Simulation summary

According to HSE06, InGa5B2P8 (space group R3m) (+0.8% uniaxial strain along [0001]) has a computed minimum direct band gap of 0.821 eV.

According to r2SCAN, Sr4Te3S (space group Pm-3m) (-1% uniaxial strain along [001]) has a computed minimum direct band gap of 2.238 eV.

According to MS1, MnAl (space group Pm-3m) (+2.4% biaxial strain in the (001) plane) has a total magnetic moment per atom of 1.27 μB per atom.

At the r2SCAN+D3(BJ) level, C6H5FN2 (space group P-1) shows a bulk modulus B0 of 12 GPa.

In the lab, MnNi4 (alloy, Fm-3m) shows a Young's modulus of 191 GPa (nanoindentation). At the MACE-MPA-0 (machine-learned potential) level, MnNi4 (space group I4/m) shows a GH of 82.37 GPa, a Young's modulus (Voigt–Reuss–Hill average) of 212.9 GPa, a C11 of 257.5 GPa, a C12 of 107.2 GPa, a C13 of 143.1 GPa and a C33 of 239.7 GPa.

According to r2SCAN+D3(BJ), C16H48Ge4Ga2P2 (space group P-1) (remark: doubtful) has a me* of 0.51 m₀.

According to MACE-MPA-0 (machine-learned potential), Ta3HfO8 (space group Pmmm) has an average volume per atom of 10.6 A^3/atom.

At the PBEsol level, Cd2TaN3 (space group C2/m) shows an average volume per atom of 12.4 A^3/atom.

According to rVV10, MnGe2 (space group I4/mcm) has a total magnetic moment per atom of 0.52 μB per atom.

According to r2SCAN, PbSiO3 (space group Pm-3m) has a harmonic average of the effective mass of holes over crystal directions of 0.508 m₀.

According to AK13, AsSeI (space group P-1) (on the lattice of AsSI) has a harmonic average of the effective mass of holes over crystal directions of 0.766 m₀.

At the HSE06 level, Nb2Re2Se5Te3 (space group P3m1) (on the lattice of Pt2Re2Se5Te3) shows a computed band gap Eg of 0.00 eV.

At the PBEsol level, Cd2GeTe4 (space group I-42m) shows a C13 of 22.23 GPa, a C33 of 32.07 GPa, a C44 of 18.80 GPa, an isotropic Poisson ratio (VRH) of 0.298, a polycrystalline longitudinal elastic wave velocity vl of 2.656 km s⁻¹ and a shear sound speed (polycrystalline) of 1.423 km s⁻¹.

At the PET-OMAD-S (machine-learned potential) level, In4Al3As4Sb3 (space group R3m) shows a bulk modulus B0 of 51 GPa.

According to PET-MAD-S 1.6+D3(BJ) (machine-learned potential), ZrTiSnS6 (space group R3) (+2% biaxial strain in the (0001) plane) has an average volume per atom of 22.3 A^3/atom.

Experimentally, SiO2 (P41212) has a volume of 14.40 Å³/atom (338 K, diffraction). According to PET-OMat-S (machine-learned potential), α-cristobalite SiO2 (space group P41212) has an average volume per atom of 15.3 A^3/atom.